First-principles data

compound, space group, case, method, remark, result, lab value
orthorhombic PtPdSi2, No. 26, +3.6% isotropic strain within the (010) plane, DFT-r2SCAN, doubtful, strain energy 28.21 meV/atom, -
TiMn3O6, R3, -, PET-OMat-S (machine-learned potential), without LO-TO splitting, highest optical phonon frequency at Γ 623 cm-1, -
V2O5, I4/mmm, at 1.5 GPa, DFT (LDA), -, DOS near EF (about ±0.2 eV) 0.327 states/eV per atom, -
tetragonal Zn4GeSiO8, No. 82, [001]–[100] shear strain: +1.2%, HSE06@PBE, -, calculated VBM–CBM gap 4.24 eV, -
CaPbTi2O6, P4mm, -0.75% uniaxial strain along [110], MACE-MPA-0 (machine-learned potential), -, strain energy 0.263 meV/atom; longitudinal stress in uniaxial tension (+) or compression (−) -0.821 GPa, -
wurtzite CdSe, -, -, PBEsol+D3, -, bulk modulus B 58 GPa, bulk modulus 53 GPa
rhombohedral Sb, No. 166, initial space group P21/m, PBE+D3(BJ), -, mean atomic volume 28.7 Å3/atom, Sb (Pm-3m): volume 31.55 Å³/atom (diffraction)
α-BiFeO3, -, -, MACE-MPA-0 (machine-learned potential), -, mean atomic volume 13.1 Å3/atom, "volume 12.36 Å³/atom (296 K, diffraction)"
monoclinic In3Se2S, No. 8, -3% isotropic strain within the (001) plane, PBE+D3(BJ), -, cell parameter a 20.06 Å; unit-cell parameter b 3.867 Å; length of lattice vector c 8.709 Å; mass density 5.436 g/cm3; nearest-neighbor distance averaged over all atoms 2.574 Å; minimum distance from In to its nearest neighbors 2.520 Å, -
hexagonal HfFe6Ge6, No. 191, treated as non-magnetic, r2SCAN+rVV10, doubtful: it includes the strain energy of another functional's geometry, total energy with respect to the ferromagnetically initialised solution 578.0 meV per Fe atom, -
TaVO5, I4mm, -, DFT-PBEsol, doubtful: the gap is so narrow that the bands may be crossed or inverted, calculated VBM–CBM gap 0.14 eV, -
TiMoN2, P3m1, -, DFT-r2SCAN, -, DOS near EF (about ±0.4 eV) 0.436 states/eV per atom; electron spin polarization in an energy window around EF 4.62 %; maximum local spin moment 0.416 Bohr magnetons, -
trigonal Ga2CS, No. 156, -, PET-MAD-S 1.6 (machine-learned potential), -, lowest optical phonon frequency at Γ (imaginary shown as negative) 107.7 cm-1, -
monoclinic In2GeSiO7, No. 8, under uniaxial strain of -1.5% in the [100] direction, PBE0@PBE, -, calculated smallest direct gap 5.099 eV, -
1T-SnSe2, P-3m1, "-1.5% biaxial strain in the (0001) plane, other dimensions held", DFT (LDA), -, strain energy 5.302 meV/atom; average of the two in-plane principal stresses (tension taken as positive) -2.372 GPa, -
rhombohedral Ca3Mg3Gd2, No. 166, +2.4% isotropic strain within the (0001) plane, PET-OMat-S (machine-learned potential), -, mean atomic volume 33.6 Å3/atom, -
monoclinic Zr6GaAl5, No. 12, -, DFT (LDA), doubtful: it includes the strain energy of another functional's geometry, formation enthalpy -0.49 eV/atom, -
orthorhombic CdSnO3, No. 62, -, PBE0@PBE, -, calculated VBM–CBM gap 3.20 eV, optical gap 3.0 eV (at an unstated temperature)
orthorhombic Cs4SnTeS3, No. 44, ordered Cm structure with 33% unlike-atom pairs, DFT-r2SCAN, doubtful: it includes the strain energy of another functional's geometry, formation enthalpy -1.13 eV/atom, -
trigonal ordered W0.5Mo0.5N, No. 156, -3% isotropic strain within the (10-10) plane, DFT-PBE, "doubtful: the k-mesh, or the interpolation on it, may be too coarse", average electron speed at the Fermi level 3.320 10⁵ m/s, -
body-centered cubic Na, -, -, DFT-PBEsol, -, bulk modulus B 8 GPa, bulk modulus 6.8 GPa (300 K)
tetragonal WTeMo2O12, No. 75, -0.75% isotropic strain within the (100) plane, DFT-PBE, -, calculated smallest direct gap 0.812 eV, -
rhombohedral PtCu5Al2, No. 166, -, PET-OMAD-S (machine-learned potential), -, elastic modulus C11 247.7 GPa; elastic modulus C12 122.6 GPa; elastic modulus C13 87.59 GPa; elastic modulus C33 288.7 GPa; elastic modulus C44 29.75 GPa, -
cuprite-type Ag2O, -, -, MACE-MPA-0 (machine-learned potential), -, longitudinal wave speed cL in a polycrystal 3.098 km/s; transverse wave speed cT in a polycrystalline solid 0.718 km/s; Debye temperature from elastic wave velocities 91.80 K, Debye temperature 90 K
orthorhombic CuZnSe2, No. 26, keeping the CuZnS2 lattice, rSCAN, -, DOS near EF (about ±0.2 eV) 0.509 states/eV per atom, -
HfVO4, Cmmm, at 4 GPa, DFT-PBEsol, -, cell parameter a 6.485 Å; unit-cell parameter b 6.544 Å; length of lattice vector c 3.070 Å; mass density 7.480 g/cm3; nearest-neighbor distance averaged over all atoms 1.939 Å; minimum distance from Hf to its nearest neighbors 2.042 Å, -
GeBiInTe4, I-4m2, at 8 GPa, DFT-PBE, doubtful, DOS near EF (about ±0.2 eV) 0.257 states/eV per atom, -
monoclinic BaSrTi2O6, No. 6, -, DFT-PBEsol, -, electron effective mass 0.62 mₑ, -
YTaO4, P21, "+1% biaxial strain in the (010) plane, other dimensions held", DFT-PBE, -, calculated smallest direct gap 3.408 eV, unstrained YTaO4 (C2/c): band gap 5.0 eV (transmittance)
TaWSe4, -, 2D sheet, DFT-r2SCAN, -, work function Φ 5.45 eV, -
W2VSi3, Cm, -, DFT-r2SCAN, -, DOS near EF (about ±0.2 eV) 0.464 states/eV per atom, -
HfZrS4, -, "sheet, +0.8% uniaxial strain along a shortest lattice vector", DFT-PBEsol, -, lowest optical phonon frequency at Γ (imaginary shown as negative) 57.06 cm-1, -